How well do first-principles methods describe Li2Si3O7 (Pbcm)?

Volume: calculated: PBEsol 12.05 Å³/atom; PET-OMat-S (machine-learned potential) 12.35 Å³/atom; r²SCAN 11.93 Å³/atom; HSE06 12.02 Å³/atom; rigid-ion Morse (force field) 12.21 Å³/atom; r2SCAN+rVV10 11.8 Å³/atom | expt.: 11.95 Å³/atom (298 K, diffraction)